ZrSnS₄ (space group C2/m) was studied in r2SCAN+rVV10, where its volume equals 23.2 Å³/atom. Ge₄ZrNbTi₂O₁₆ (space group I222) was studied in MACE-MPA-0 (machine-learned potential), where its volume equals 12.2 Å³/atom. PtNiAl₃ (space group P3m1) was studied in DFT-PBE, where its volume equals 15.2 Å³/atom. NbN (space group P-62m) was studied in MACE-MPA-0 (machine-learned potential), where its volume equals 11.6 Å³/atom. Measurements on NbN (Fm-3m) find a volume of 10.52 Å³/atom (diffraction). InGaBP₃ (space group P3m1) was studied in DFT-PBEsol, where its volume equals 18.8 Å³/atom. Within DFT-PBEsol, Zr₄NbC₃N₂ (space group Imm2) is found to have a volume of 12.0 Å³/atom. ordered Hf₀.₂₅Zr₀.₇₅N (space group Pm-3m) was studied in SevenNet-0 (machine-learned potential), where its volume equals 12.2 Å³/atom. Within PET-OMat-S (machine-learned potential), sperrylite (PtAs₂) is found to have a volume of 18.6 Å³/atom. Experiment gives PtAs2 (Pa-3) a volume of 17.70 Å³/atom (diffraction). Within DFT-PBE, KLaSn2O6 (space group P4/mmm) is found to have a volume of 13.9 Å³/atom. NiAs-type NiTe (space group P63/mmc) was studied in DFT-PBEsol, where its volume equals 17.7 Å³/atom. In the lab, it shows a volume of 18.15 Å³/atom (diffraction). ordered Zr₀.₅Ti₀.₅Cu (space group P4/mmm) was studied in EAM (force field), where its volume equals 15.3 Å³/atom. Within optB88-vdW, rock-salt RbH (space group Fm-3m) is found to have a volume of 26.5 Å³/atom. In the lab, it shows a volume of 27.50 Å³/atom (diffraction). Within DFT-PBEsol, spinel MgGa₂O₄ is found to have a volume of 10.6 Å³/atom. CsNaH₂O₂ (space group Pm) was studied in DFT-PBE, where its volume equals 19.8 Å³/atom. RbCd₄As₃ (space group P4/mmm) was studied in DFT-PBE, where its volume equals 28.1 Å³/atom. In the lab, RbCd4As3 (R-3m) shows a volume of 26.70 Å³/atom (200 K, diffraction). Within r2SCAN+D3(BJ), TiMoS₄ (space group Cm) is found to have a volume of 18.3 Å³/atom. Within DFT-PBEsol, CaCl₂ (space group Fm-3m) is found to have a volume of 24.2 Å³/atom. Experiment gives CaCl2 (Pnnm) a volume of 28.09 Å³/atom (diffraction). Within PBE+D3(BJ), orthorhombic BaCl₂ (space group Pnma) is found to have a volume of 29.9 Å³/atom. Measurements on it find a volume of 29.24 Å³/atom (diffraction). Au3Cu2BiIn2Sn (space group P3m1) was studied in PBE+D3(BJ), where its volume equals 21.9 Å³/atom. Nb6AlAu (space group Pm-3) was studied in DFT-PBEsol, where its volume equals 17.2 Å³/atom. zinc-blende SiGe (space group F-43m) was studied in DFT-PBEsol, where its volume equals 21.3 Å³/atom. Within DFT-PBE, Ga₂AlSb₃ (space group Imm2) is found to have a volume of 30.1 Å³/atom. Within DFT-PBE, ZrTiSi4 (space group F222) is found to have a volume of 15.5 Å³/atom. Al₃Ge (space group P6₃/mmc) was studied in TPSS, where its volume equals 16.9 Å³/atom. InGaSbBi (space group R3m) was studied in PET-OMat-S (machine-learned potential), where its volume equals 35.2 Å³/atom. BN (space group P-6m2) was studied in rVV10, where its volume equals 9.1 Å³/atom. As measured, BN (F-43m) has a volume of 5.91 Å³/atom (diffraction). Within MACE-MPA-0 (machine-learned potential), YIn₂N₃ (space group Immm) is found to have a volume of 13.6 Å³/atom. Within RPBE+D3, InAlO₃ (space group R3c) is found to have a volume of 10.6 Å³/atom. ordered Sc₀.₇₅In₀.₂₅N (space group Pm-3m) was studied in LAK, where its volume equals 12.0 Å³/atom. Sc₃GaBAlN₆ (space group Cm) was studied in DFT-PBEsol, where its volume equals 11.5 Å³/atom. Within EAM (force field), Cu4Al3 (space group R-3m) is found to have a volume of 13.4 Å³/atom. Within MACE-MPA-0 (machine-learned potential), Ni₂Cu₂Al₃ (space group C2/m) is found to have a volume of 12.5 Å³/atom.